First-principles data

Compound & Space group & Theory & Result & experiment \\
\hline
BiNiIO6 & P-31c & r²SCAN+U & calculated minimum direct energy gap 2.40 eV & - \\
monoclinic AgInSSe & Cc & HSE06 & calculated minimum direct energy gap 1.22 eV & - \\
orthorhombic AlLa3S6 & Cmc2_1 & HSE06+D3 & calculated minimum direct energy gap 3.01 eV; ρ 4.24 g/cc; E_hull (compound itself excluded from the hull) 41 meV per atom & - \\
tetragonal BeHgSe2 & I-42d & HSE06 & calculated minimum direct energy gap 1.89 eV; ρ 6.85 g/cc; E_hull (compound itself excluded from the hull) 34 meV per atom & - \\
AgHg2GaS4 & I-42m & HSE06 & calculated minimum direct energy gap 1.19 eV; calculated SOC-corrected band gap 1.18 eV & - \\
tetragonal BeO4Zn3 & I-42m & HSE06 & calculated minimum direct energy gap 3.37 eV; ρ 5.38 g/cc; E_hull (compound itself excluded from the hull) 50 meV per atom & - \\
rhombohedral AlGaSb2 & R3m & HSEsol & calculated minimum direct energy gap 1.04 eV; calculated SOC-corrected band gap 0.81 eV; ρ 4.97 g/cc; E_hull (compound itself excluded from the hull) 3 meV per atom & - \\
Ru2SeS3 & P21 & HSE06 & calculated minimum direct energy gap 1.77 eV & - \\
monoclinic ClO4Sb3 & P2/c & HSE06 & calculated minimum direct energy gap 4.03 eV & - \\
orthorhombic PSbSr2Zn & Cmc2_1 & HSE06 & calculated minimum direct energy gap 1.42 eV & - \\
tetragonal silicon(IV) sulfide & - & HSE06 & calculated minimum direct energy gap 4.33 eV & - \\
HgZn3Te4 & I-42m & HSE06 & calculated minimum direct energy gap 1.55 eV & - \\
Be3N2 & Ia-3 & HSE06 & calculated minimum direct energy gap 4.57 eV & Be3N2 (Ia-3): band gap 3.8 eV (film, ellipsometry) \\
monoclinic InNa5S4 & P2_1/m & HSE06 & calculated minimum direct energy gap 3.07 eV & - \\
rhombohedral Cs2GeO12Te3 & R-3m & HSE06 & calculated minimum direct energy gap 2.65 eV & - \\
tetragonal GeS4Zn2 & I-4 & HSE06 & calculated minimum direct energy gap 3.10 eV; ρ 3.74 g/cc; E_hull (compound itself excluded from the hull) 32 meV per atom & - \\
monoclinic F10HgO2Te2 & C2/c & HSE06 & calculated minimum direct energy gap 4.29 eV & - \\
tetragonal AgBa2O4Sc & P4/mmm & HSE06 & calculated minimum direct energy gap 3.35 eV; ρ 5.71 g/cc; E_hull (compound itself excluded from the hull) -28 meV per atom & - \\
rhombohedral NaScTe2 & R-3m & HSE06 & calculated minimum direct energy gap 2.16 eV; calculated SOC-corrected band gap 1.12 eV; ρ 4.64 g/cc; E_hull (compound itself excluded from the hull) -86 meV per atom & band gap 1.2 eV (powder, optical absorption) \\
tetragonal Ba2N2Zn & I4/mmm & HSE06 & calculated minimum direct energy gap 1.39 eV; calculated SOC-corrected band gap 1.27 eV; ρ 5.43 g/cc; E_hull (compound itself excluded from the hull) -14 meV per atom & - \\
orthorhombic Ag2F7Zr & Cmcm & PBE0 & calculated minimum direct energy gap 3.49 eV; calculated SOC-corrected band gap 3.41 eV; ρ 4.72 g/cc; E_hull (compound itself excluded from the hull) 69 meV per atom & - \\
trigonal CaCo2F6 & P-31m & r²SCAN+U & calculated minimum direct energy gap 3.94 eV & - \\
antifluorite dicalcium silicide & - & HSE06 & calculated minimum direct energy gap 1.06 eV & Ca2Si (Pnma): band gap 0.9 eV (298 K, from conductivity slope or optical absorption edge, not stated which) \\
β-gallium monoselenide & - & HSE06+D3 & calculated minimum direct energy gap 1.82 eV; ρ 5.21 g/cc; E_hull (compound itself excluded from the hull) -84 meV per atom & smallest direct gap 1.97 eV (powder, diffuse reflectance), density 5.03 g/cm³ (hexagonal) \\